DFT results

VS2 (Pa-3), on the lattice of MnS2 | PBEsol | density of states within about 0.4 eV of the Fermi level 0.922 states/eV per atom | spin polarisation near the Fermi level 40.82 % | largest spin moment on one atom 1.165 μB
Ga4Mn (Im-3m), -1% isotropic strain within the (111) plane | PBEsol+SOC | density of states within about 0.4 eV of the Fermi level 0.413 states/eV per atom | largest spin moment on one atom 1.094 μB | largest orbital moment on one atom, in size 0.004 μB [observed: Ga4Mn (Im-3m): ordered moment 0.8 μB (for Mn, at 1.5 K, by neutron powder diffraction, on a polycrystal)]
Sr8RuIr3 (Pm-3m) | TM | density of states within about 0.4 eV of the Fermi level 0.761 states/eV per atom
La6As2SbBi2P (C2/m) | TM | density of states within about 0.4 eV of the Fermi level 0.224 states/eV per atom
Ni3PdCo2As3 (Amm2) | TM | density of states within about 0.4 eV of the Fermi level 0.418 states/eV per atom | energy of mixing from CoNiAs and PdNiAs in the P-62m structure -5.020 meV/atom
NiRhHg3Mg (C2/m) | HISS | density of states within about 0.4 eV of the Fermi level 0.300 states/eV per atom | energy of mixing from Mg4RhNi and Hg4RhNi in the I422 structure -45.49 meV/atom
Sn4GaIn3Pd4 (P-43m) | PBEsol | density of states within about 0.4 eV of the Fermi level 0.369 states/eV per atom | highest zone-centre vibration of the computed cell 180.2 cm⁻¹ | energy of mixing from PdInSn and PdGaSn in the F-43m structure 4.538 meV/atom
GaIrO4 (I4_1md) | r2SCAN+D3(BJ)-ATM+SOC | density of states within about 0.4 eV of the Fermi level 0.338 states/eV per atom
AuAgPd2 (P2/m) | r²SCAN | density of states within about 0.4 eV of the Fermi level 0.585 states/eV per atom | highest zone-centre vibration of the computed cell 197.9 cm⁻¹ | energy of mixing from PdAg and PdAu in the R-3m structure -19.37 meV/atom
Sc2PSe (C2/m) | r²SCAN | density of states within about 0.4 eV of the Fermi level 0.387 states/eV per atom | highest zone-centre vibration of the computed cell 300.1 cm⁻¹
Nb2Sc5O12 (C2/m) | PBEsol | density of states within about 0.4 eV of the Fermi level 0.061 states/eV per atom
CrPt4Pd (Pmmm) | HSE06 | density of states within about 0.4 eV of the Fermi level 0.704 states/eV per atom | spin polarisation near the Fermi level 51.09 % | largest spin moment on one atom 3.431 μB
In4PAs3 (C2/m) | AM05 | density of states within about 0.4 eV of the Fermi level 0.498 states/eV per atom
Pt3Pd3Ta4 (Cmmm) | HSE06 | density of states within about 0.4 eV of the Fermi level 0.521 states/eV per atom | shear modulus (Hill average) 92.67 GPa | Young's modulus (Hill average) 244.7 GPa | highest zone-centre vibration of the computed cell 203.2 cm⁻¹ | Poisson's ratio (Hill average) 0.320 | longitudinal speed of sound in a polycrystal 4.537 km/s
Mn2NiPt9 (P-3m1), +2.4% biaxial strain in the (0001) plane, other dimensions held | AM05 | density of states within about 0.4 eV of the Fermi level 1.144 states/eV per atom | spin polarisation near the Fermi level -2.65 % | largest spin moment on one atom 3.737 μB
Al6RhRu5 (P4/mmm) | LAK | density of states within about 0.4 eV of the Fermi level 0.617 states/eV per atom
Y2ZnIn (I4/mmm) | BEEF-vdW | density of states within about 0.4 eV of the Fermi level 0.711 states/eV per atom
Al3N2P (P3m1), applied [0001]–[11-20] shear of +1.5% | HSE06 | density of states within about 0.4 eV of the Fermi level 0.022 states/eV per atom | energy relative to the unstrained cell 0.626 meV/atom | shear stress 1.012 GPa
gamma′-Co3Ta | optB88-vdW | density of states within about 0.4 eV of the Fermi level 1.021 states/eV per atom
B2 IrY (Pm-3m) | PBEsol | density of states within about 0.4 eV of the Fermi level 0.431 states/eV per atom | elastic constant C11 129.1 GPa | elastic constant C12 152.8 GPa | elastic constant C44 60.75 GPa
tantalum disulfide (Cm) | r2SCAN+D3(BJ)-ATM+SOC | density of states within about 0.4 eV of the Fermi level 0.589 states/eV per atom
HfRh2Zn (Immm) | r²SCAN | density of states within about 0.4 eV of the Fermi level 0.251 states/eV per atom
Rh3Ti (R-3m) | HSE06 | density of states within about 0.4 eV of the Fermi level 0.595 states/eV per atom
Sn6Cu3Ni2Co (R-3) | PBEsol | density of states within about 0.4 eV of the Fermi level 0.504 states/eV per atom | shear modulus (Hill average) 46.08 GPa | Young's modulus (Hill average) 121.7 GPa | highest zone-centre vibration of the computed cell 252.3 cm⁻¹ | energy of mixing from NiCuSn2 and CoCuSn2 in the P-3m1 structure 0.881 meV/atom | Poisson's ratio (Hill average) 0.320